## SnSiTe [#129], selenium dopant on a tellurium site, 1 in 8
r2SCAN+rVV10 results
electronic DOS in a window of about ±0.4 eV centered on the Fermi energy: 0.363 states/eV per atom

## Pb2MgMoO6 [I4/m]
CHGNet 0.3.0 (machine-learned potential) results
elastic constant C11: 149.7 GPa
elastic constant C12: 74.31 GPa
elastic constant C13: 87.52 GPa
elastic constant C33: 155.1 GPa
elastic constant C44: -3.67 GPa
highest phonon frequency at q = 0 for the cell used in the calculation: 718.6 1/cm

## MoReS2Te2 [Imm2], neutral S vacancy (next to 1 Mo and 2 Re), 24-atom cell, from the pure elements
r²SCAN results
formation energy: 3.97 eV

## orthorhombic GeS [Pnma], sheet, 5 layers
HSE03 results
computed direct band gap: 1.730 eV
expt.: bulk GeS (Pnma): smallest direct gap = 1.7 eV (single crystal, 20 K, photoreflectance)